Simulation summary

Crystal; Symmetry; Case; Method; Remark; Result; expt.
TaNi2Sn; Fm-3m; -; PET-OMat-S (machine-learned potential); -; incompressibility 175 GPa; -
MgLaNi2Bi2; P-3m1; -; HSE06; -; lowest zone-center optical phonon frequency (negative if imaginary) 56.89 1/cm; -
Be4IrTl; F-43m; -; PBEsol; -; "Poisson's ratio νH in the Hill approximation 0.322; polycrystalline longitudinal elastic wave velocity vl 4.834 km/s; aggregate shear-wave velocity VS 2.480 km/s; θD^el 372.1 K"; -
YGa4AlAs6; P3m1; -; LDA; -; hole eff. mass (directional harmonic avg.) 0.215 m_e; -
InGaS3; Cmc21; -0.75% biaxial strain in the (010) plane; rVV10; -; "strain-induced change in total energy 0.969 meV/atom; avg. in-plane stress (+ = tension) -0.900 GPa"; -
Ba3CoO6; C2/m; -; r2SCAN; -; lowest zone-center optical phonon frequency (negative if imaginary) 79.70 1/cm; -
K2PbHfTe4; P2/m; -; SevenNet-0 (machine-learned potential); -; lowest zone-center optical phonon frequency (negative if imaginary) 26.38 1/cm; -
HfZrIr2As2; P-4m2; -; PET-OMat-S (machine-learned potential); -; lowest zone-center optical phonon frequency (negative if imaginary) 98.12 1/cm; -
Ta2Nb2CN; P3m1; -; HSE06; -; "single-crystal elastic constant C33 488.0 GPa; single-crystal elastic constant C44 129.5 GPa; Poisson's ratio νH in the Hill approximation 0.281; polycrystalline longitudinal elastic wave velocity vl 6.259 km/s; aggregate shear-wave velocity VS 3.453 km/s; θD^el 480.2 K"; -
KBa2TaO5; Immm; -; PBEsol; -; θD^el 283.7 K; -
Y2AlSi2; Immm; -; HSE06; -; calculated band gap 0.00 eV; -
Ba2LiAuAs2; P-6m2; -2% biaxial strain in the (10-10) plane; PET-OMat-S (machine-learned potential); without LO-TO splitting; highest-frequency Γ mode without LO–TO splitting 352 1/cm; -
CaZn3SeTeS2; Pmm2; -; r2SCAN; -; low-frequency dielectric constant 9.0; -
PtCuZn; I4mm; -; LDA; -; "DOS near EF (about ±0.2 eV) 0.245 states/eV per atom; average vF 8.923 10⁵ m/s"; -
HfPdZnSi2; I-4m2; -; PET-OMat-S (machine-learned potential); without LO-TO splitting; highest-frequency Γ mode without LO–TO splitting 533 1/cm; -
CaMg3H4N4; P2; -; TM; -; ΔEf -0.61 eV/atom; -
Ag2InAlSe4; I-4; -; PBEsol; -; "lowest zone-center optical phonon frequency (negative if imaginary) 24.94 1/cm; mean phonon thermal conductivity κph at a temperature of 300 K 1.057 W/(m·K); phonon thermal conductivity κph in the plane normal to c at 300 K 1.116 W/(m·K); average lattice thermal conductivity of the isotopically pure crystal at 300 K 1.059 W/(m·K)"; -
HgPtCl6; C2/m; -3% uniaxial strain along [001]; HSE06+D3; -; "cell parameter a 6.532 Å; lattice parameter b 10.66 Å; c-axis lattice parameter 6.167 Å; ρ 4.990 g/cc; nearest-neighbor distance averaged over all atoms 2.348 Å; distance from mercury to the closest atom in its first coordination shell 2.599 Å"; -
SrLa2SnO6; R-3; -; HSE06+BSE; doubtful; "Eb (lowest direct exciton) 0.844 eV; first bright exciton energy EX 5.011 eV; 589 nm refractive index with excitonic contributions included 2.014"; -
CsK2AsO4; I-42m; under 5 GPa; r2SCAN; -; "lowest zone-center optical phonon frequency (negative if imaginary) 53.35 1/cm; average electronic part of the relative permittivity 2.676; long-wavelength refractive index n∞ averaged over polarisation directions 1.636; refractive index difference ne − no -0.002"; -
InAl5AsSb5; P3m1; -; PET-MAD-S 1.6 (machine-learned potential); -; lowest zone-center optical phonon frequency (negative if imaginary) 29.57 1/cm; -
MoCr7; I4/mmm; +2% (001) biaxial strain, out-of-plane dimension fixed; r2SCAN; -; "DOS near EF (about ±0.2 eV) 0.636 states/eV per atom; strain-induced change in total energy 18.75 meV/atom; avg. in-plane stress (+ = tension) 12.04 GPa"; -
YTlSe2; P63/mmc; -; r2SCAN; -; electron band mass 0.42 m_e; -
GaAl2N2P; Cm; -; PBEsol; -; ΔEf -0.78 eV/atom; -
Sc2InYN4; Cmmm; -; sX-LDA; -; calculated minimum vertical band gap 1.599 eV; -
Rb3VSe4; I-43m; -; r2SCAN; -; calculated minimum vertical band gap 1.480 eV; -
K2Al2Se3Te; C2; -; DD-r2SCANH; -; calculated minimum vertical band gap 4.370 eV; -
AgCu2Sn; Ama2; -; PET-MAD-S 1.6 (machine-learned potential); without LO-TO splitting; highest-frequency Γ mode without LO–TO splitting 193 1/cm; -
Mg2CrSO8; Amm2; -; r2SCAN; -; calculated band gap 2.66 eV; -
ZnV2O6; C2; -; HLE16; -; calculated band gap 2.38 eV; ZnV2O6 (C2/m): band gap 2.09 eV (powder, diffuse reflectance)
Pd5Sn; C2/m; -3% equibiaxial strain in (010); r2SCAN; -; lowest zone-center optical phonon frequency (negative if imaginary) 88.19 1/cm; -
AlBAs2; Pmn21; -; r2SCAN+D3(BJ)+SOC; -; mean atomic volume 17.7 Å³/atom; -